[MEAM (force field)] Cu5Pd3 [Cmmm], ε_[001] = +0.8%, uniaxial: lowest optical phonon at the zone centre (negative if imaginary) = 86.20 cm⁻¹
[PBEsol] Zn3AuNi2 [P4/mmm] (remark: without LO-TO splitting): top optical phonon = 253 cm-1
[HSE06] Al2LaBaO6 [Fm-3m]: bulk modulus = 176 GPa
[PBEsol] Al2GaHf [I4/mmm]: elastic constant C13 = 49.31 GPa, elastic constant C33 = 220.4 GPa, elastic constant C44 = 89.37 GPa, Drude plasma energy (mean over directions) = 5.035 eV, Drude plasma energy (in the basal plane) = 5.220 eV, Drude plasma energy (along c) = 4.642 eV
[PBEsol] CaCsP [P4/nmm]: energy of formation = -0.83 eV/atom
[r2SCAN] PdTi2Si2 [P4/mbm]: energy of formation = -0.82 eV/atom
[PBEsol] Ga4P3Sb [P3m1]: energy of formation = -0.27 eV/atom
[SCAN+rVV10] PbY2CdO6 [R3]: volume = 14.3 Å³/atom
[PET-OMat-S (machine-learned potential)] Ga5PAs3Sb [R3m] (remark: without LO-TO splitting): top optical phonon = 337 cm-1
[PBEsol] CuIrCa [Imma], in the CaIrPd lattice: phonon-limited resistivity at 300 K = 39.6 μΩ cm
[r2SCAN] WB2 [R-3m]: bulk modulus = 322 GPa; vs experiment: WB2 (P63/mmc): bulk modulus = 349 GPa (powder, ultrasonic)
[r2SCAN] BiInTe2 [R3m]: elastic constant C13 = 11.55 GPa, elastic constant C33 = 26.02 GPa, elastic constant C44 = 9.84 GPa, Poisson's ratio (Hill average) = 0.271, longitudinal speed of sound in a polycrystal = 2.303 km/s, transverse speed of sound in a polycrystal = 1.291 km/s
[PET-MAD-S 1.6 (machine-learned potential)] Cd4PbSeTe4 [I4/mmm]: shear modulus (Hill average) = 24.05 GPa, Young's modulus (Hill average) = 61.93 GPa, elastic constant C11 = 83.57 GPa, elastic constant C12 = 37.92 GPa, elastic constant C13 = 29.86 GPa, elastic constant C33 = 76.69 GPa
[BLYP+D3(BJ)] MgBa2S2I2 [I4/mmm]: energy of formation = -2.43 eV/atom
[PBEsol] ZnTaTi2 [P4/mmm] (remark: without LO-TO splitting): top optical phonon = 247 cm-1
[HSE06+D3(BJ)] AlInSe3 [C2/m], at 3 GPa: computed smallest direct gap = 1.476 eV
[r2SCAN] fluorite-type CoSi2 [Fm-3m], +2.25% shear strain between [110] and [001] (remark: without LO-TO splitting): top optical phonon = 354 cm-1
[HSE06] AlIn3PAs3 [R3m], ε_[1-100] = -1.5%, uniaxial: computed smallest direct gap = 1.006 eV, energy relative to the unstrained cell = 1.703 meV/atom, uniaxial stress, positive in tension = -1.372 GPa
[TM] W2V [I4/mmm]: density of states within about 0.2 eV of the Fermi level = 0.462 states/eV per atom, mean Fermi velocity = 6.564 10⁵ m/s
[r2SCAN] Al2In4P3Sb3 [P3m1]: energy of formation = -0.30 eV/atom
[r2SCAN] InAg2Au [I4/mmm]: resistivity from phonons at 300 K (in the basal plane) = 5.794 μΩ cm, resistivity from phonons at 300 K (along c) = 8.051 μΩ cm, electron-phonon coupling constant λ = 0.372, electrons' mean free path at 300 K = 16.16 nm
[TPSS] magnesium germanium nitride [R-3m]: computed band gap = 2.63 eV; vs experiment: MgGeN2 (Pna21): band gap = 4.28 eV (film, optical transmittance)
[LDA] GaZn3 [R-3m]: density of states within about 0.2 eV of the Fermi level = 0.279 states/eV per atom, mean Fermi velocity = 11.54 10⁵ m/s
[PBEsol+DMFT] NiHf2Si2 [Immm], in the Hf2PdSi2 lattice: largest lasting moment of a d shell in the paramagnet = 0.077 μB, largest instantaneous moment of a d shell = 1.023 μB, mass enhancement of the quasiparticles = 1.113
[PBEsol] InSc2YN [P4/mmm] (remark: without LO-TO splitting): top optical phonon = 481 cm-1
[HSE06] AlPt4Ge3 [Pm]: computed band gap = 0.00 eV
[r2SCAN] HfNbFe [Imma] (remark: without LO-TO splitting): top optical phonon = 310 cm-1
[MACE-MPA-0 (machine-learned potential)] Na [Im-3m], -1.5% biaxial strain in the (111) plane: energy relative to the unstrained cell = 0.885 meV/atom, mean in-plane stress, positive in tension = -0.261 GPa
[PBEsol] Sn3Pb3Se2Te4 [C2/m], ε_biax = +3% in the (010) plane: energy relative to the unstrained cell = 14.51 meV/atom, mean in-plane stress, positive in tension = 2.375 GPa
[r2SCAN] ZrHfSb [C2/c]: density of states within about 0.4 eV of the Fermi level = 0.604 states/eV per atom, energy of mixing from Zr2Sb and Hf2Sb in the I4/mmm structure = 0.153 meV/atom
[PBEsol] Ga2In3B2P7 [R3m] (remark: without LO-TO splitting): top optical phonon = 711 cm-1
[PET-OMat-S (machine-learned potential)] Mg3BeSTe3 [R3m]: shear modulus (Hill average) = 16.92 GPa, Young's modulus (Hill average) = 44.81 GPa, elastic constant C11 = 68.72 GPa, elastic constant C12 = 34.88 GPa, elastic constant C13 = 25.82 GPa, elastic constant C33 = 72.52 GPa